An atomically thin sheet of tetragonal SnO (5 layers) was studied in PBEsol+D3(BJ), where its electron affinity (EA) equals 4.10 eV. As measured, SnO (P4/nmm) has an electron affinity of 3.8 eV (printed film about 4 nm thick, UPS).
FeCoNi4B6 (Cm, No. 8) was studied in PBE, where its total magnetic moment per atom equals 0.05 Bohr magnetons per atom.
HfNi2GaAs (I4mm) was studied in PBEsol, where its mean atomic volume equals 14.4 Å^3/atom.
Ag substituting for Ge in GeO2 (I41/amd) (1 in 10) was studied in revPBE+D3(BJ), where its net μ_spin per cell equals 1 Bohr magnetons and its largest atomic spin magnetic moment equals 0.315 Bohr magnetons.
The (10-10) surface plane of wurtzite CuI (P63mc, No. 186) (10.9 Å film) was studied in PBEsol, where its electron affinity (EA) equals 3.13 eV. Measurements on CuI (F-43m) find an electron affinity of 2.1 eV.
A chlorine-for-oxygen substitution in thenardite (Na2SO4) (Fddd, No. 70) (1 in 16) was studied in r2SCAN+rVV10, where its net μ_spin per cell equals 1 Bohr magnetons and its largest atomic spin magnetic moment equals 0.128 Bohr magnetons.
Within r2SCAN+D3(BJ), an atomically thin sheet of PdNb2S3Se3 (Cm, No. 8) (1 layer) is found to have a cleavage energy E_cl of 0.44 J/m².
Within rev-vdW-DF2, the (11-20) surface of BeGeAs2 (R3m) (7.6 Å film) (remark: doubtful: it includes the strain energy of another functional's geometry) is found to have a surface energy σ of 0.89 J/m².
hexagonal VB2 was studied in r2SCAN, where its DOS near E_F (about ±0.4 eV) equals 0.372 states/eV per atom.
V substituting for Hf (next to 1 C and 2 N) in Hf4CN (Cmmm) (25% V) was studied in r2SCAN, where its cell length a equals 7.101 Å, its cell length b equals 7.615 Å, its c equals 3.205 Å, its average of the 3 shortest interatomic distances from the doping site equals 2.050 Å and its volumetric strain based on volume per atom equals -8.145 %.
The (0 1 0) surface plane of In3AsSb2 (Imm2, No. 44) (20.3 Å film) was studied in PBE+D4, where its electron affinity (EA) equals 4.35 eV.
Within optB88-vdW, an atomically thin sheet of BN (P-6m2, No. 187) (4 layers) is found to have a cleavage energy E_cl of 0.47 J/m².
Within PBE, Zn substituting for Cu (site 1 of 3) in Ag3Cu3AlSn (Pm) (1 in 12) is found to have a cell length a of 4.840 Å, a cell length b of 4.449 Å, a c of 6.016 Å, an average of the 12 shortest interatomic distances from the doping site of 2.898 Å and a volumetric strain based on volume per atom of 0.762 %.
Mo3Ni (Pm-3m, No. 221) was studied in PBE, where its calculated band gap E_g equals 0.00 eV.
Al3PAs2 (I-4m2, No. 119) was studied in SevenNet-0 (machine-learned potential), where its lowest Γ-point phonon frequency excluding acoustic modes (imaginary reported as negative) equals 103.4 cm^-1.
Hg2Zn3S4Se (R3m, No. 160) was studied in PET-OMAD-S (machine-learned potential) (remark: without LO-TO splitting), where its highest phonon wavenumber at q = 0 (without LO–TO splitting) equals 330 cm^-1.
The (0 1 0) surface plane of CaPtGa (Pnma, No. 62) (8.8 Å film) was studied in PBEsol, where its surface energy σ equals 1.11 J/m².
Within LDA, the (0 0 1) surface plane of C11b NbSi2 (12.2 Å film) is found to have a calculated band gap E_g of 0.00 eV. When bulk NbSi2 (P6222) is measured, the band gap is 0 eV (a metal, no gap).
Within PBE, ZrTi5O6 (P-6) is found to have a mean atomic volume of 11.0 Å^3/atom.
Within LDA, a (111)-cut slab of PdAu3 (about 9 Å thick) is found to have a calculated band gap E_g of 0.00 eV.
Within r2SCAN, Pb substituting for Ge in CaPd2Ge2 (I4/mmm) (1 in 10) is found to have a cell length a of 4.416 Å, a c of 10.00 Å, an average of the 5 shortest interatomic distances from the doping site of 2.776 Å and a volumetric strain based on volume per atom of 3.737 %.
Within PBEsol, PbSiGe2 (P3m1, No. 156) is found to have a mean atomic volume of 26.1 Å^3/atom.
Within PBEsol, the (1 0 0) surface plane of LaIrSi3 (I4mm, No. 107) (8.5 Å film) is found to have a vacuum work function of 4.11 eV.
The (11-20) surface of AlB2P2As (P3m1) (6.7 Å film) was studied in r2SCAN, where its E_vac − E_VBM equals 5.19 eV.